Computed values

When FeCs2GeTe4 in C2 is calculated with DFT (r2SCAN), the formation energy is -0.64 eV/atom.
We ran r2SCAN+U on Co4CuO5 in C2/m and found that its formation energy is -1.12 eV/atom.
When CdIr2Ba2 in Immm is calculated with DFT (r2SCAN), the formation energy is -0.21 eV/atom.
When NiMnO(PO4) in C2/c is calculated with DFT (r2SCAN), the formation energy is -2.04 eV/atom.
We ran r2SCAN+rVV10 on kesterite ZnCu2SiSe4 and found that its formation energy is -0.48 eV/atom.
When Hf5Rh2Au4Sn6 in Cm is calculated with DFT (r2SCAN), the formation energy is -0.57 eV/atom.
When Mn4FePd3 in I4/mmm is calculated with DFT (r2SCAN), the formation energy is -0.31 eV/atom.
When TiTe3 in P21/m is calculated with rev-vdW-DF2, the formation energy is -0.51 eV/atom.
When V2TiI6 in P-31m is calculated with r2SCAN+U+rVV10, the formation energy is -0.86 eV/atom.
When Cs3CuO3 in Cmcm is calculated with r2SCAN+rVV10, the formation energy is -1.19 eV/atom.
When Gd8C8Br3 in Pmm2 is calculated with r2SCAN+rVV10, the formation energy is -0.80 eV/atom.
We ran HSE06+D3 on LiSbBr4 in P2/m and found that its formation energy is -0.96 eV/atom.
When A15 V3Si is calculated with DFT (r2SCAN), the formation energy is -0.51 eV/atom. Measurements on V3Si (Pm-3n) find a formation enthalpy of -163 kJ/mol (give or take 0.018, at 298.15 K, by fluorine combustion calorimetry).
When CuTi2Sc2P4 in P-6m2 is calculated with DFT (r2SCAN), the formation energy is -1.26 eV/atom.
We ran DFT (r2SCAN) on Al3BO6 in P31m and found that its formation energy is -2.94 eV/atom.
We ran r2SCAN+rVV10 on Zr2NiS4 in C2/m (no spin) and found that its formation energy is -1.56 eV/atom.
We ran r2SCAN+rVV10 on InAcTl2Te4 in I-42m and found that its formation energy is -0.86 eV/atom.
When Sn2Co2Th in P4/nmm is calculated with DFT (r2SCAN), the formation energy is -0.26 eV/atom.
We ran hybrid DFT (HSE06) on Ba2TcO4 in C2/m and found that its formation energy is -2.13 eV/atom.
We ran DFT (r2SCAN) on Mg2RuAg in Fm-3m and found that its formation energy is -0.01 eV/atom.
We ran DFT (r2SCAN) on AuCu3-type Pt3Y and found that its formation energy is -1.06 eV/atom. As measured, it has a formation enthalpy of -347.6 kJ/mol, or -0.9007 eV/atom (direct synthesis calorimetry).
When OsK2I6 in I4/mmm is calculated with r2SCAN+rVV10, the formation energy is -0.69 eV/atom.
We ran DFT (r2SCAN) on Na2Mg3Pb2 in Ibam and found that its formation energy is -0.19 eV/atom.
When PbLi3 in Fm-3m is calculated with DFT (PBE), the formation energy is -0.33 eV/atom.